Calculated properties

rhombohedral Ce4ZrO10 [No. 166] | r²SCAN+rVV10 | mean atomic volume 12.8 Å3/atom
tetragonal PdCu5Al2 [No. 115] | r2SCAN | compression modulus 156 GPa
monoclinic SiAs4Se8 [No. 5] | r²SCAN+rVV10 | magnetic moment 0.00 Bohr magnetons per atom
trigonal Ti2SnO6 [No. 162] | HSE06 | birefringence Δn (λ = 193 nm, HSE06 bands) 0.074 | index of refraction at λ = 193 nm (HSE06) 2.09
half-Heusler HfNiSn [No. 216] | r2SCAN | κ_ph,a (300 K, r2SCAN BTE) 19.05 W/mK | lattice thermal cond. κ_latt ∥ b (T = 300 K, r2SCAN, Boltzmann eq.) 19.05 W/mK | lattice thermal conductivity κ_L in the c direction at 300 K from the phonon BTE with the r2SCAN functional 19.05 W/mK | phonon MFP at 50% of cumulative κ_L at 300 K from the Boltzmann transport equation with r2SCAN 75.4 nm | average LTC at 300 K excluding isotope scattering, from r2SCAN Boltzmann transport calculations 19.96 W/mK | four-phonon contribution to the total scattering rate of heat-carrying phonons at 300 K (BTE, r2SCAN) 3.5 %; vs observed: thermal conductivity = 12 W/(m K) (300 K), thermal conductivity = 7 W/(m K) (half-Heusler, MgAgAs type, 298 K)
monoclinic Ca4BiI5 [No. 12] | G0W0 from r²SCAN, with spin-orbit coupling where it matters, at 300 K | hole DOS effective mass (G0W0) 1.22 m₀
tetragonal ScNbGe [No. 139], gap: HSE06, wavelength: 365, period: 100, width: 30, height: 150 | Meep, on PBEsol | wire-grid PER at 365 nm 28.8 dB | WGP transmittance at 365 nm 65 %
Si | a thermal average over PBEsol's bands (fitted to HSE06's) | conduction-band conductivity mass m*_σ based on HSE06 band energies 0.278 m₀
CaMg4Sn2 [P42/mnm] | Eliashberg theory (on r²SCAN's linear response, with PBEsol's spin-orbit correction) | Sommerfeld constant from r2SCAN with any spin-orbit coupling correction included 10.48 mJ/(mol K²) | anisotropic Eliashberg T_c (r2SCAN, with any spin-orbit correction) 1.6 K | λ_ep 0.56 | T_c (isotropic Migdal–Eliashberg) 1.4 K | spread of the SC gap Δ(k) over the FS (r2SCAN, incl. any SOC correction) 33 % | clean-limit λ_L (r2SCAN, SOC-corrected where applicable) 87 nm
tetragonal Ir4Cu [No. 87] | r2SCAN | mean atomic volume 13.8 Å3/atom
hexagonal Nd7Pt3 [No. 186] | r2SCAN | ΔH_f -0.81 eV atom⁻¹
orthorhombic Ba3AlP3 [No. 64], temperature: 600, bands: hse06, carriers: holes, doping: 19 | strained cells' levels (r²SCAN, without spin-orbit coupling) | valence-band deformation potential 1.9 eV
rhombohedral Ho2FeAl3 [No. 166] | r²SCAN+rVV10, for the best-conducting or the mean polarisation | energy of the first plasmon for the polarisation of highest conductivity or averaged over polarisations 15.08 eV
Ti4NiC2 [Cmcm] | r2SCAN | a* − b* 3.4
tetragonal GdCuAl3 [No. 107] | r2SCAN (remark: the magnetic order is undecided) | maximum atomic magnetic moment μ_max 7.11 μB | μ_0M 0.91 T | absolute value of the spin polarization at E_F 18 % | energy change from FM to the most stable non-FM ordering -1 meV per magnetic atom
orthorhombic Sr4Zn3Ge [No. 25] | r²SCAN, from the optical spectrum | Drude plasma frequency 2.70 eV